We ran r2SCAN+rVV10 on a sheet of MnPdTe2 (space group R3m) (layer number N = 1) and found that its magnetization M is 0.97 μ_B/atom.

When 1T-cobalt diselenide is calculated with PET-OMat-S (machine-learned potential) (remark: doubtful: it includes the strain energy of another functional's geometry), the ΔEf is -0.28 eV atom⁻¹. When CoSe2 (phase not stated) is measured, the formation enthalpy is -118.4 kJ/mol (298.15 K, direct synthesis calorimetry).

When the (101) Ta5W4Pt surface (space group P4/mmm) (t_film = 12.7 Å) is calculated with DFT-LDA, the calculated energy band gap is 0.00 eV.

When a Pd dopant on a Rh site (Pd(Rh)) (next to 6 Sc and 2 Zr) in Sc5ZrRh6 (space group C2/m) (substituted fraction x = 1/18) is calculated with HSE, the mean density of states in a window of roughly ±0.4 eV centred on EF is 0.400 states/eV per atom.

We ran DFT-LDA on a neutral vacancy on the Pt sublattice (V(Pt)) (next to 2 Al, 2 Mo, 2 Nb and 6 Pt) in NbMo2Pt4Al4 (space group Cm) (supercell of 33 atoms) (remark: doubtful: the average over energy may be far from the value at the Fermi level itself, and can even change the other way) and found that its mean density of states in a window of roughly ±0.4 eV centred on EF is 0.690 states/eV per atom.

We ran MS-B86bl on Li2InSbSe4 (space group I-4m2) (remark: doubtful: the cell and its end members may not have kept one structure) and found that its mixing energy relative to LiInSe2 and LiSbSe2 in the I41/amd structure is 5.311 meV per atom.

When a (001) slab of lead sesquioxide (Pb2O3) (space group Pnma) (t_film = 11.7 Å) is calculated with WC (remark: doubtful: the cells may differ in a second way, such as a distortion that only some of them made, so their differences needn't come from the stated change), the calculated energy band gap is 1.13 eV.

We ran GGA-PBEsol on a (010) film of Ba3SnCl2 (about 10 Å thick (on the ordered crystal's own axes)) and found that its mean density of states in a window of roughly ±0.2 eV centred on EF is 0.374 states/eV per atom.

We ran DFT-LDA on the (100) Au2Ag2SnBi surface (space group I4mm) (t_film = 4.1 Å) and found that its vacuum work function is 4.01 eV.

When a (110) slab of cadmium germanium nitride (CdGeN2) (space group I-42d) (t_film = 8.6 Å) is calculated with HSE, the conduction band minimum below the vacuum level is 4.20 eV.

When the (110) Y5CuGa4 surface (space group P4/mmm) (t_film = 7.4 Å) is calculated with GGA-PBEsol, the surface energy is 1.19 J/m^2.

When a neutral Ag-on-Al antisite defect (Ag(Al)) in Ag5Al (space group P4/mmm) (supercell of 24 atoms) is calculated with GGA-PBEsol, the mean density of states in a window of roughly ±0.4 eV centred on EF is 0.295 states/eV per atom.

When MgCdZn3Te5 (space group R3m) is calculated with PET-OMat-S+D3(BJ) (machine-learned potential), the frequency of the lowest Γ-point optical mode (negative values denote imaginary frequencies) is 21.94 cm-1.

We ran GGA-PBEsol on the (11-20) surface of ZnAlSbTe (space group R3m) (4.3 Å film) and found that its conduction band minimum below the vacuum level is 3.51 eV.

We ran DFT-LDA on the (11-20) surface of 2H-YCuO2 (space group P63/mmc) (3.5 Å film) and found that its conduction band minimum below the vacuum level is 2.98 eV.

We ran r2SCAN+rVV10 on a neutral Ga-on-Ni antisite defect (Ga(Ni)) in TiNi2Ga (space group P4/mmm) (supercell of 32 atoms) and found that its mean density of states in a window of roughly ±0.4 eV centred on EF is 0.643 states/eV per atom.

When the (100) PtNi6Zn2 surface (space group C2/m) (t_film = 7.6 Å) is calculated with MACE-MPA-0 (machine-learned potential), the surface energy is 2.01 J/m^2.

We ran DFT-LDA on Pb2MgCdSn2Se6 (space group C2) (remark: doubtful: the gap is so narrow that the bands may be crossed or inverted) and found that its calculated energy band gap is 0.11 eV.

When 2H-SnS2 (space group P-3m1) is calculated with HSE, the calculated largest eigenvalue gap in the neighborhood of the Fermi level is 2.318 eV and the calculated energy separation between the highest filled and lowest empty states is 2.318 eV. When SnS2 (P-3m1) is measured, the band gap is 2.28 eV (single crystal, XPS and inverse photoemission).

We ran HSE on a Na dopant on a Cu site (Na(Cu)) in copper germanium sulfide (Cu2GeS3) (space group Imm2) (dopant: Na, 25%) and found that its mean density of states in a window of roughly ±0.4 eV centred on EF is 0.008 states/eV per atom.

When Ta substituting for Cu (site 1 of 2) in famatinite Cu3SbS4 (space group I-42m) (1 in 12) is calculated with HSE, the mean density of states in a window of roughly ±0.4 eV centred on EF is 0.114 states/eV per atom.

We ran HISS on the (100) Mg2V3O8 surface (space group C2/m) (t_film = 4.9 Å) and found that its calculated energy band gap is 3.68 eV.

When the neutral Na self-interstitial (Na(i)) in Na3LaCl6 (space group R-3) (supercell of 30 atoms) is calculated with r²SCAN, the total spin moment ms of the cell is 1 μB and the largest local magnetic moment (spin contribution) is 0.289 μB.

When a neutral Al-on-Ir antisite defect (Al(Ir)) in Ir2Cu3Al5 (space group C2/m) (supercell of 30 atoms) is calculated with HISS, the mean density of states in a window of roughly ±0.4 eV centred on EF is 0.209 states/eV per atom.

We ran PET-OMat-S (machine-learned potential) on a neutral vacancy on the Ta sublattice (V(Ta)) (site 2 of 2) in Ta3WTi2C6 (space group P-1) (24-site supercell, all Δμ = 0 relative to the elemental phases) and found that its formation energy is 4.02 eV.

We ran r²SCAN on a neutral vanadium-on-Ag antisite defect in AgVF6 (space group P42/mcm) (supercell of 32 atoms) and found that its average outward displacement of the defect's nearest neighbors is -0.486 Å and its maximum displacement of a host atom from its unrelaxed position is 0.486 Å.

When a Fe dopant on a Rh site (Fe(Rh)) in BaRhZn2 (space group R3m) (substituted fraction x = 1/8) is calculated with r²SCAN, the mean density of states in a window of roughly ±0.4 eV centred on EF is 0.503 states/eV per atom, the spin polarisation of the electronic states near the Fermi level is -3.73 %, the total spin moment ms of the cell is 2.814 μB and the largest local magnetic moment (spin contribution) is 2.858 μB.

When a neutral Sc-on-Ti antisite defect (Sc(Ti)) in ScCoTiSi2 (space group C2/m) (supercell of 30 atoms) is calculated with DFT-LDA, the mean density of states in a window of roughly ±0.4 eV centred on EF is 0.674 states/eV per atom.

We ran HSE12s on the (11-20) surface of Ti4InSnC2 (space group P-6m2) (6.2 Å film) (remark: doubtful: it includes the strain energy of another functional's geometry) and found that its surface energy is 2.33 J/m^2.

We ran MS-B86bl on a Bi dopant on a Sb site (Bi(Sb)) (4-fold site) in Ba2Cu4GeSb3 (space group C222) (substituted fraction x = 1/9) (remark: doubtful: it includes the strain energy of another functional's geometry) and found that its energy of substitution is 0.41 eV.

When a neutral vacancy on the Hf sublattice (V(Hf)) (site 6 of 6) in Hf6TiC5N2 (space group Cm) (supercell of 42 atoms) is calculated with HSE, the mean density of states in a window of roughly ±0.4 eV centred on EF is 0.111 states/eV per atom.

When CuAuAgZn4 (space group P2/m) is calculated with r²SCAN, the ρ is 9.608 g cm⁻³, the avg. NN distance rNN is 2.524 Å, the cell parameter a is 7.321 Å, the unit-cell edge length b is 4.276 Å, the unit-cell edge length c is 7.456 Å and the conventional-cell β is 111.1 °.